## MoSeTe [#156]
rev-vdW-DF2 results
a-axis lattice constant: 3.418 Å
lattice constant c: 27.07 Å

## lanthanum lutetium oxide (LaLuO3) [#11]
PBE0@PBE results
theoretical E_gap: 6.62 eV
lab value: LaLuO3 (Pnma): optical gap 5.6 eV (at an unstated temperature, on a single crystal)

## TiVGeSi3 [C2], (100) surface, 8.2 Å film
DFT (PBEsol) results
surface energy: 2.01 J/m^2

## D03 Fe3Co [#225]
DFT (PBE) results
formation enthalpy: -0.04 eV/atom

## actinium nitride (AcN) [#186], (10-10) face, 11.0 Å thick film
DFT (PBEsol) results
ionization potential: 1.98 eV

## CuPt-ordered GaP0.5As0.5, neutral P antisite on the Ga site (P_Ga) (next to 1 As and 3 P), 28-site supercell, all Δμ = 0 relative to the elemental phases
WC results
E_form: 2.51 eV

## dihafnium sulfide (Hf2S) [#194], (10-10) face, 8.7 Å thick film
DFT (PBE) results
average DOS within approximately ±0.2 eV of the Fermi level: 0.861 states/eV per atom

## Cu2AsBr [#156], (11-20) face, 5.3 Å thick film
RPBE results
CBM depth below vacuum: 3.82 eV

## scheelite-type PbWO4 [I41/a], (001) surface, 12.2 Å film
DFT (PBE) results
avg. NN distance rNN: 1.931 Å
geometric slab thickness excluding atomic radii: 10.98 Å
minimum atomic pair distance r_min: 1.772 Å

## AcH2 [Fm-3m], (111) surface, 13.5 Å film
LDA+SOC results
surface energy: 0.74 J/m^2

## MgSb2 [#11], (001) face, 8.4 Å thick film
DFT (PBEsol) results
average DOS within approximately ±0.2 eV of the Fermi level: 0.401 states/eV per atom

## ordered Sc3Ga0.5Al1.5BN6 [#157]
DFT (PBEsol) results
formation enthalpy: -1.26 eV/atom

## calcium acetylide (CaC2) [#139], (001) face, 15.8 Å thick film
rVV10 results
ionization potential: 6.26 eV

## Hf2ZrSe6 [#164], Bi-on-Zr substitution (Bi_Zr), 1/4 substitution
DFT (PBE) results
remark: doubtful: it includes the strain energy of another functional's geometry
energy of substitution: 4.47 eV

## In2GaAsSb2 [#156], (11-20) face, 4.5 Å thick film
DFT-LDA results
ionization potential: 5.05 eV

## titania (TiO2) [#152], neutral H interstitial (H_i), 27-site supercell
DFT (PBEsol) results
total magnetization of the cell: 0.926 μ_B
largest on-site spin moment: 0.212 μ_B